According to LDA, TaCo2Al in P4/mmm (on the lattice of TaRu2Al) has an electronic density of states near the Fermi level (within about 0.2 eV) of 1.107 states/eV per atom, a mean Fermi speed of 2.238 10⁵ m/s, a spin polarization around the Fermi energy of 0.07 % and a largest atomic spin magnetic moment of 0.385 μ_B. In the lab, unstrained TaCo2Al (Fm-3m) shows an ordered moment of 0.75 μB (for Co).

According to r2SCAN, purple plague (AuAl2) in Fm-3m (+2% biaxial strain in the (001) plane, other dimensions held) has an electronic density of states near the Fermi level (within about 0.2 eV) of 0.298 states/eV per atom, a mean Fermi speed of 11.10 10⁵ m/s, an orientationally averaged unscreened plasma frequency of 7.625 eV, an intraband plasma frequency ωp (E ∥ ab) of 7.692 eV, a c-axis Drude plasma frequency of 7.488 eV and a direction-averaged ρλ of 10.42 10⁻¹⁶ Ω m².